Computed values

Calculations on the neutral v$_\text{Ti}$ defect in ordered Hf$_{0.5}$Ti$_{0.5}$O$_{2}$ [P-1] with r²SCAN yield a vacancy-induced change in total magnetic moment of 0.00 Bohr magnetons. With r²SCAN, we obtain for Zr2RhAu3 [P4mm] a rigidity modulus of 36 GPa and a Young's modulus of 100 GPa. Calculations on KGe$_{2}$N$_{3}$ [Cmc2$_{1}$] with HSE06+D3 yield a computed minimum direct band gap of 3.59 eV, a computed band gap with SOC of 3.59 eV, a density of 4.93 g/cm3 and a signed distance to the hull of all other phases (positive above) of -113 meV/atom. With r²SCAN, we obtain for Bi7Ga16ReS32 [I4] (remark: the magnetic order is undecided) a net magnetization of 0.0 Bohr magnetons per atom. With G0W0 from r²SCAN, we obtain for monoclinic wolframite ScNbO$_{4}$ (start: r²SCAN) a smallest direct energy gap from single-shot GW with r²SCAN orbitals and eigenvalues of 5.59 eV and an energy of the minimum direct gap above E$_{g}$ in r²SCAN-based G₀W₀ of 0.02 eV. Experiment gives ScNbO4 (P2/c) a band gap of 4.8 eV (monoclinic wolframite-type, powder, UV-vis diffuse reflectance). With r²SCANh, we obtain for Cd7Si8As5P12 [P1] (no spin) a computed bandgap of 0.0 eV. With r²SCANh, we obtain for Zr$_{3}$WN$_{6}$ [Iba2] a computed bandgap of 2.5 eV. Calculations on a (10-12)-oriented surface of AlTi$_{2}$V$_{2}$N$_{3}$ [P6$_{3}$/mmc] with r²SCAN yield an E$_{surf}$ of 2.0 J m⁻². With BEEF-vdW, on RPBE's structures, we obtain for a (111)-oriented surface of MnFeB$_{2}$ [Amm2] a H adsorption energy (BEEF-vdW) of -0.21 eV, an E$_{ads}$ of CO (BEEF-vdW) of -1.31 eV and a ΔE_H* − ΔE_CO* (BEEF-vdW) of 1.09 eV. With r²SCAN+rVV10, we obtain for the (30-1) surface of Zn2Sn2SbAs3 [C2] an E$_{surf}$ of 0.8 J m⁻². Calculations on a (101)-oriented surface of Y$_{2}$ZnS$_{4}$ [Pnma] with r²SCAN yield an E$_{surf}$ of 0.7 J m⁻². With GGA-PBEsol, we obtain for a (10-11)-oriented surface of Ti$_{2}$TlC [P6$_{3}$/mmc] an E$_{surf}$ of 2.0 J m⁻². Calculations on Hf$_{3}$Ir [I-42m] with r²SCAN yield a rigidity modulus of 33 GPa and a Young's modulus of 92 GPa. Calculations on Pd$_{4}$InSb [Pnma] with r²SCAN yield a rigidity modulus of 31 GPa and a Young's modulus of 86 GPa. With HSE, we obtain for Ga2Si2O7 [P21/c] a computed minimum direct band gap of 5.86 eV and a computed band gap with SOC of 5.83 eV. Calculations on NbIn31Sn16S16 [P2] with r²SCAN+rVV10 yield a mean atomic volume of 30 A^3/atom.